YInGa2O6 in R3 by PBE → density 6.090 g/cm³, mean distance to the nearest neighbour 2.025 Å, lattice constant a 5.349 Å, lattice constant c 14.50 Å, mean distance from the Y site to its 6 nearest neighbours 2.289 Å
Ga3PSb2 in I-4m2, #119 by LDA → theoretical band gap 0.2 eV
FeCoNi2B4 in Pm, #6, -2.4% uniaxial strain along [100] by PBE → density of states within about 0.2 eV of the Fermi level 0.416 states/eV per atom, energy relative to the unstrained cell 5.264 meV/atom, uniaxial stress, positive in tension -9.081 GPa
DyNbO4 in I4_1/amd, #141 by MACE-MPA-0 (machine-learned potential) → formation energy -3.2 eV per atom
Sn3Si5 in P3m1, #156 by PBE → volume 26 Å³ per atom
Ba2HfPbO6 in P4/mmm, #123, +2.4% uniaxial strain along [001] by RPBE → theoretical smallest direct gap 0.636 eV
diamond cubic Sn by SevenNet-l3i5 (machine-learned potential) → Vickers hardness (empirical estimate) 0.901 GPa, longitudinal speed of sound in a polycrystal 2.547 km/s, transverse speed of sound in a polycrystal 1.056 km/s, elastic Debye temperature 106.9 K [observed: Debye temperature 210 K (gray, calorimetric, low-temperature limit); Sn (I41/amd): Vickers hardness 0.05 GPa, longitudinal speed of sound 3.32 km/s (298 K), transverse speed of sound 1.67 km/s (298 K)]
CsRbCu2Hf2N4 in I-42m, +1.5% biaxial strain in the (001) plane by PBE → energy relative to the unstrained cell 5.491 meV/atom, mean in-plane stress, positive in tension 3.033 GPa
MnTe in Fm-3m, #225, +1.5% biaxial strain in the (111) plane by r2SCAN (remark: not the ground state; doubtful: it includes the strain energy of another functional's geometry) → energy relative to the unstrained cell -16.75 meV/atom
Y2PtZn in P4/mmm, #123, +1% biaxial strain in the (001) plane, other dimensions held by r2SCAN (remark: without LO-TO splitting) → highest zone-center phonon frequency 185 cm⁻¹
CuAsSe2 in R3m, #160 by PBEsol → formation energy 0.0 eV per atom [observed: CuAsSe2 (phase not stated): formation enthalpy -73.8 kJ/mol (298 K, EMF)]
Y2GeSiO7 in Cm, #8 by vdW-DF-cx → mean electron effective mass 0.48 electron masses
1T-PtSe2 in P-3m1, #164, at 2 GPa by PBE+D3(BJ) → volume 19 Å³ per atom [observed: PtSe2 (P-3m1) at ambient pressure: volume 20.18 Å³/atom (diffraction)]
NaLiNb2O6 in R3, #146 by r2SCAN → theoretical band gap 3.5 eV
Au4InSb in F-43m, #216, at 6 GPa by PBEsol → lattice constant a 7.736 Å, density 14.70 g/cm³, mean distance to the nearest neighbour 2.892 Å, shortest distance from Sb to its first shell of neighbours 3.207 Å, longest distance from Sb to its first shell of neighbours 3.350 Å, change in volume -4.326 %
TaSb2VO10 in Amm2, #38, +2.25% biaxial strain in the (010) plane by PBEsol (remark: doubtful) → hole mass (harmonic mean over directions) 5.234 m_e
CaCoSi2O6 in C2/c, #15, spins ferromagnetic by PBEsol → volume 11 Å³ per atom [observed: CaCoSi2O6 (C2/c): volume 11.09 Å³/atom (diffraction)]
WMoO6 in Pmma, +1.2% shear strain between [100] and [001] by PET-OMat-S (machine-learned potential) → energy relative to the unstrained cell 0.375 meV/atom, shear stress 0.670 GPa
ZrTe2, atomically thin sheet by PBEsol → density of states within about 0.2 eV of the Fermi level 0.331 states/eV per atom
Sn5Ge3 in P-43m, #215 by PBEsol → density 5.611 g/cm³, mean distance to the nearest neighbour 2.679 Å, lattice constant a 6.216 Å, mean distance from the Sn site to its 4 nearest neighbours 2.709 Å
TaWC2 in P-6m2, #187 by PBE → formation energy -0.2 eV per atom
BiSbSeTe2, atomically thin sheet by PET-MAD-S 1.6 (machine-learned potential) (remark: without LO-TO splitting) → highest zone-center phonon frequency 192 cm⁻¹
Li6MgCl8 Suzuki phase by WC (remark: doubtful: it includes the strain energy of another functional's geometry) → formation energy -1.9 eV per atom
Ni6BSi2 in P-62m, #189 by LDA → density of states within about 0.2 eV of the Fermi level 0.431 states/eV per atom
HfZr2S6 in P-3m1, -2.4% biaxial strain in the (10-10) plane by PET-MAD-S 1.6 (machine-learned potential) → energy relative to the unstrained cell 10.58 meV/atom, mean in-plane stress, positive in tension -3.802 GPa
HfSnSi2O8 in P3, #143 by PBE → volume 20 Å³ per atom
Pb3HfSn2O9 in P4/mmm by HSE06@PBE → theoretical band gap 3.1 eV
HfTi2Mo3N6 in P3m1, #156 by PET-OMAD-S (machine-learned potential) → volume 10 Å³ per atom
AlInN2 in R3m, #160, +2% biaxial strain in the (0001) plane by HSE06@PBE → theoretical smallest direct gap 1.887 eV [observed: Al0.5In0.5N (alloy, wurtzite, P63mc): optical gap 2.56 eV (film, sputtered on sapphire, degenerate n-type 10^20-10^21 cm-3, Burstein-Moss shifted)]
ScAlP2 in P3m1, #156, at 2 GPa by PBE (remark: without LO-TO splitting) → highest zone-center phonon frequency 394 cm⁻¹
InCuO in Cmme, #67, at 10 GPa by revPBE → density of states within about 0.2 eV of the Fermi level 0.186 states/eV per atom
Pb3CdS4 in Pmmm, #47 by SevenNet-0 (machine-learned potential) (remark: without LO-TO splitting) → highest zone-center phonon frequency 252 cm⁻¹